{"compound": "arsenic pentafluoride", "space_group": "No. 87", "system": "at 1.5 GPa", "method": "HSE06@PBE", "calculated minimum direct energy gap [eV]": 6.223}
{"compound": "ordered Si₀.₅Ge₀.₅", "space_group": "No. 4", "method": "HSE06@PBE", "calculated bandgap [eV]": 1.06, "measured": "Si0.5Ge0.5 (alloy, amorphous): optical gap 1.45 eV (film, hydrogenated a-Si,Ge:H, about 50 at.% Ge, glow discharge, Tauc plot)"}
{"compound": "PtGe2", "space_group": "I4/mmm", "method": "LDA", "DOS within ~0.2 eV of E_F [states/eV per atom]": 0.562, "average Fermi velocity [10⁵ m/s]": 6.157}
{"compound": "anatase titanium dioxide", "space_group": "No. 141", "system": "-2% biaxial strain in the (100) plane", "method": "GFN1-xTB (tight binding)", "mean atomic volume [Å³/atom]": 10.0, "measured": "unstrained TiO2 (I41/amd): volume 11.36 Å³/atom (diffraction)"}
{"compound": "Ti₂CN", "space_group": "No. 123", "method": "MACE-MPA-0 (machine-learned potential)", "mean atomic volume [Å³/atom]": 9.8}
{"compound": "Sb", "space_group": "Im-3m", "method": "PBE+D3(BJ)", "remark": "doubtful", "DOS within ~0.4 eV of E_F [states/eV per atom]": 0.602}
{"compound": "ordered W₀.₈₇₅Mo₀.₁₂₅", "space_group": "No. 12", "method": "LDA", "DOS within ~0.2 eV of E_F [states/eV per atom]": 0.510}
{"compound": "Ba8Sb4OH2", "space_group": "I4/mmm", "method": "vdW-DF", "formation energy from the elements [eV atom⁻¹]": -1.41}
{"compound": "LiNbO3-type ZnTiO3", "space_group": "R3c", "system": "+1% uniaxial strain along [1-100]", "method": "rigid-ion Morse (force field)", "mean atomic volume [Å³/atom]": 10.2}
{"compound": "ZrTi₂Nb₂N₅", "space_group": "No. 160", "system": "-2.4% uniaxial strain along [0001]", "method": "r²SCAN", "average strain perpendicular to the loading direction [%]": 0.894}
{"compound": "Na₄FeF₇", "space_group": "No. 216", "method": "r²SCAN", "maximum spin magnetic moment on a single atom [Bohr magnetons]": 4.310}
{"compound": "Cr₂OTeI₂", "space_group": "No. 25", "method": "TPSS", "magnetic moment [μB per atom]": 1.02}
{"compound": "ThCr2Si2-type BaPd₂As₂", "method": "RPBE", "DOS within ~0.2 eV of E_F [states/eV per atom]": 0.480}
{"compound": "NbNO₅", "space_group": "No. 129", "method": "GGA-PBEsol", "ρ [g/cc]": 4.185, "a [Å]": 6.155, "⟨d⟩ from the N site to its 4 NNs [Å]": 1.359}
{"compound": "Mg2Ge2N3Cl3", "space_group": "R3", "system": "+3.6% biaxial strain in the (10-10) plane", "method": "AM05", "conduction-band effective mass [m₀]": 0.37}
{"compound": "Sn₇Si₅", "space_group": "No. 156", "method": "GGA-PBEsol", "mean atomic volume [Å³/atom]": 28.3}
{"compound": "BiVC₂", "space_group": "No. 186", "system": "+2.4% biaxial strain in the (0001) plane, other dimensions held", "method": "PBE+D3(BJ)", "remark": "without LO-TO splitting", "highest Γ-point phonon frequency [cm^-1]": 701}
{"compound": "Mg₄Hg₄S₅Se₃", "space_group": "No. 160", "method": "GGA-PBEsol", "mean atomic volume [Å³/atom]": 25.3}
{"compound": "titanium orthosilicate", "space_group": "No. 20", "method": "r2SCAN+rVV10", "remark": "doubtful", "conduction-band effective mass [m₀]": 7.18}
{"compound": "Ru₃Ir₅", "space_group": "No. 38", "system": "+2.4% biaxial strain in the (001) plane, other dimensions held", "method": "GGA-PBEsol", "remark": "doubtful: the k-mesh, or the interpolation on it, may be too coarse", "DOS within ~0.2 eV of E_F [states/eV per atom]": 1.038}
{"compound": "TaIrCo₂", "space_group": "No. 123", "method": "SevenNet-0 (machine-learned potential)", "softest optical mode frequency at q = 0 (negative if unstable) [cm^-1]": 49.15}
{"compound": "Co₂Au₂In₃Al₃", "space_group": "No. 6", "system": "+2.4% biaxial strain in the (001) plane, other dimensions held", "method": "GGA-PBE", "mean distance to the closest neighbouring atom [Å]": 2.588, "distance from aluminum to the closest atom in its first coordination shell [Å]": 2.406, "longest Al bond length in the first coordination shell [Å]": 3.037}
{"compound": "Ca₂Cd₃Si", "space_group": "No. 166", "method": "LDA", "remark": "doubtful: it includes the strain energy of another functional's geometry", "formation energy from the elements [eV atom⁻¹]": -0.28}
{"compound": "ordered Cd₀.₂Mg₀.₈S", "space_group": "No. 160", "method": "MACE-MPA-0 (machine-learned potential)", "softest optical mode frequency at q = 0 (negative if unstable) [cm^-1]": 37.17}